DFT results

Compound, Symmetry, System, Theory, Remark, Heat of formation [eV/atom], experimental value
Sr4HfZrTi2O12, Pmm2, -, MACE-MPA-0 (machine-learned potential), -, -3.36, -
antifluorite sodium oxide, -, -, PBEsol, -, -1.22, formation enthalpy = -100 kcal/mol (298 K)
In4Al2P3Sb3, Cm, -, PBE, -, -0.16, -
Hf2ZrTiO8, I-4, -, BLYP, -, -3.64, -
tantalum pentoxide (Ta2O5), Cm, -, r2SCAN+D3(BJ)-ATM, doubtful: it includes the strain energy of another functional's geometry, -3.04, Ta2O5 (phase not stated): formation enthalpy = -486 kcal/mol (298 K)
Y3NbO7, Cmcm, -, LDA, -, -3.75, -
SnSi5Ge6, P-4m2, -, LAK, doubtful: it includes the strain energy of another functional's geometry, 0.07, -
NbReGe4, C2/m, -, PBEsol, -, -0.21, -
Cd3Se2S, Cc, -, optB88-vdW, doubtful: it includes the strain energy of another functional's geometry, -0.63, -
PdTaNbS6, Cm, -, PET-OMat-S (machine-learned potential), doubtful: it includes the strain energy of another functional's geometry, -0.81, -
Ru2TaNbO8, Immm, -, LDA, doubtful: it includes the strain energy of another functional's geometry, -2.23, -
In5P4As, R3m, -, PBE, doubtful: it includes the strain energy of another functional's geometry, -0.20, -
B2 MgY, -, -, LDA, -, -0.10, formation enthalpy = -25.2 kJ/mol (powder)
TiCo2Al2, I4mm, -, PBE, doubtful: it includes the strain energy of another functional's geometry, -0.44, -
Bi5SbTe9, Cm, -, PET-OMat-S+D3(BJ) (machine-learned potential), -, -0.21, -
HfSeTe, P3m1, "freestanding sheet, 1 layer", rev-vdW-DF2, -, -1.09, -